Simulation summary

When orthorhombic WZrTi2N4 (#25) is calculated with SevenNet-l3i5 (machine-learned potential), the bulk modulus B is 227 GPa. In experiments on unstrained IrO2 (P42/mnm), a = 4.498 Å (powder, X-ray diffraction). In experiments on unstrained IrO2 (tetragonal, P42/mnm), the density is 11.7 g/cm³ (298 K). When tetragonal IrO2 (iridium oxide) (#136) ([001] axis strained uniaxially by -3%) is calculated with DFT-r2SCAN, the unit-cell edge length a is 4.537 angstrom, the c-axis length is 3.067 angstrom, the ρ_calc is 11.79 g/cm3, the ⟨dNN⟩ is 1.958 angstrom, the shortest Ir–neighbor distance in the first coordination shell is 1.958 angstrom and the maximum first-shell bond length around iridium is 1.978 angstrom.